Calculated properties

We ran r2SCAN+rVV10 on a sheet of BiSbSe3 in R3m (1 layer) (remark: doubtful: it includes the strain energy of another functional's geometry) and found that its formation energy is -0.30 eV per atom. When a two-dimensional crystal of MoSeTe in P63mc (1L) is calculated with LDA, the formation energy is -0.36 eV per atom. We ran GGA-PBEsol on the (100) surface plane of Mn2Fe2Co in C2/m (film 5.7 angstroms in thickness) and found that its mean distance to the nearest neighbour is 2.391 Å, its distance between the film's outermost nuclei is 4.632 Å and its shortest distance between two atoms is 2.386 Å. We ran PBE+U on a (100)-oriented film of MgZnF4 (~13 Å slab cut parallel to {110} of the tetragonal parent structure, with Br occupying the outermost F sites) and found that its electron affinity is 5.36 eV. When the (11-20) surface of alpha-GeTe in R3m (16.9 Å film) is calculated with GGA-PBE, the mean distance to the nearest neighbour is 2.806 Å, the distance between the film's outermost nuclei is 15.07 Å and the shortest distance between two atoms is 2.778 Å. We ran GGA-PBE on the (11-20) surface plane of Ga3AsSb2 in P3m1 (film 4.2 angstroms in thickness) and found that its ionization energy is 4.81 eV. When the (110) surface plane of BaSrO2 in P4/mmm (film 10.7 angstroms in thickness) is calculated with PBE0@PBE, the electron affinity is 0.68 eV. When a two-dimensional crystal of MnZnCl4 in C2/m (1L) is calculated with B3LYP, the ionization energy is 7.95 eV. We ran PBE+D3 on the (10-11) surface plane of tetratin triphosphide (Sn4P3) in R-3m (film 6.9 angstroms in thickness) and found that its work function is 4.46 eV. We ran RPBE on a (10-11)-oriented film of antimony (Sb) (slab thickness of about 11 Å) (remark: doubtful: a label or description may not fit the structure that was computed) and found that its density of states within about 0.2 eV of the Fermi level is 0.132 states/eV per atom. We ran r2SCAN+rVV10 on Si incorporated on the In sublattice (site 1 of 2) in In2Ga3As5 in Cm (1/6 substitution) (remark: doubtful) and found that its substitution energy is 0.98 eV. When In incorporated on the Sn sublattice in a sheet of SnSb2Te4 (1/4 substitution) is calculated with GGA-PBEsol, the lattice constant a is 4.290 Å, the height between the outermost atoms is 10.98 Å, the mean distance from the doped site to its 6 nearest neighbours is 3.079 Å and the change in area per atom is 0.042 %. When a neutral Ba vacancy defect in Ba2ZrTiO6 in Fm-3m (40 atoms per supercell) is calculated with r²SCAN (remark: doubtful: the moment doesn't fit the electron count, so bands are partly filled on this k-mesh), the calculated widest gap near the Fermi level is 2.922 eV and the calculated gap between filled and empty levels is 0.000 eV. In the lab, undoped Ba2ZrTiO6 (alloy, Pm-3m) shows a band gap of 3.3 eV (diffuse reflectance). We ran PBE+D3(BJ) on In3GaSb2P2 in Amm2 and found that its volume is 28.8 Å³ per atom. When Na5Ag3Se4 in P-43m is calculated with r²SCAN, the hole mass (harmonic mean over directions) is 0.391 m_e and the energy of mixing from Na2Se and Ag2Se in the Fm-3m structure is -5.524 meV/atom. When N incorporated on the S sublattice in zirconium carbosulfide MAX phase in P63/mmc (25% N doping) is calculated with LDA (remark: doubtful: the average over energy may be far from the value at the Fermi level itself, and can even change the other way), the density of states within about 0.4 eV of the Fermi level is 0.236 states/eV per atom. When the (010) surface plane of Al3BP4 in Cm (film 5.6 angstroms in thickness) is calculated with PBE0@PBE, the calculated smallest direct gap is 2.224 eV. We ran GGA-PBE on N incorporated on the O sublattice (next to 3 Al and 1 Ga) in β-GaAlO3 (16.7% N doping) and found that its lattice constant a is 12.49 Å, its lattice constant b is 2.989 Å, its lattice constant c is 5.808 Å, its mean distance from the doped site to its 4 nearest neighbours is 2.011 Å and its change in volume per atom is 2.544 %. We ran rSCAN on Cd4Hg2SeSTe4 in C2 (remark: doubtful: it includes the strain energy of another functional's geometry) and found that its formation energy is -0.46 eV per atom. When the (11-20) surface plane of PdNi2 in P-3m1 (film 6.6 angstroms in thickness) is calculated with MEAM (force field), the surface energy is 1.72 J/m². When a neutral Ge vacancy defect in SnGePAs in Cm (36 atoms per supercell) is calculated with GGA-PBEsol, the density of states within about 0.4 eV of the Fermi level is 0.338 states/eV per atom. We ran GGA-PBEsol on hexagonal tungsten trioxide in P6/mmm and found that its lattice constant a is 7.389 Å, its lattice constant c is 3.800 Å, its density is 6.428 g/cm³, its mean distance to the nearest neighbour is 1.901 Å and its mean distance from W to its 6 nearest neighbours is 1.901 Å. When WO3 (P6/mmm) is measured, a = 7.298, c = 3.899 Å (diffraction). When WO3 (P21/c) is measured, the density is 7.16 g/cm³ (crystalline, approximate). When a neutral Sn antisite on the S site (site 3 of 3) in a sheet of TaSn2S5Se (36 atoms per supercell) is calculated with r²SCAN, the density of states within about 0.4 eV of the Fermi level is 0.228 states/eV per atom. We ran GGA-PBE on the (001) surface plane of manganese selenide (MnSe) in Fm-3m (film 7.7 angstroms in thickness) and found that its magnetic moment is 2.24 μB per atom. We ran r²SCAN on the (10-11) surface plane of PtCu in R-3m (film 4.6 angstroms in thickness) and found that its work function is 5.46 eV. When the (110) surface of rock-salt PbSe in Fm-3m (11.0 Å film) is calculated with r2SCAN+rVV10, the electron affinity is 4.32 eV. In the lab, PbSe (Fm-3m) shows an electron affinity of 4.2 eV. We ran GGA-PBEsol on Ge incorporated on the Si sublattice in B20 cobalt monosilicide in P213 (1/16 substitution) and found that its calculated gap between filled and empty levels is 0.000 eV. We ran GGA-PBEsol on Ga3Al2P4As in Cm and found that its lattice constant a is 12.89 Å, its lattice constant b is 3.887 Å, its lattice constant c is 9.514 Å, its density is 3.700 g/cm³, its mean distance to the nearest neighbour is 2.367 Å and its β of the conventional cell is 119.5 °. When the (11-20) surface plane of CdZrCSe in P3m1 (film 6.0 angstroms in thickness) is calculated with r²SCAN, the electron affinity is 2.28 eV. We ran SCAN on Fe incorporated on the Si sublattice (6-fold site) in cubic silicon nitride (16.7% Fe doping) and found that its net spin moment of the cell is 2 μB and its largest spin moment on one atom is 1.764 μB. We ran HSE06@PBE on the (010) surface of Ge2SiN4 in P21/m (7.5 Å film) and found that its electron affinity is 4.49 eV. We ran PET-MAD-S 1.6 (machine-learned potential) on a neutral W vacancy defect in WMoTe4 in Pmma (vs. pure elements, 24 atoms/cell) (remark: doubtful: it includes the strain energy of another functional's geometry) and found that its formation energy is 1.96 eV.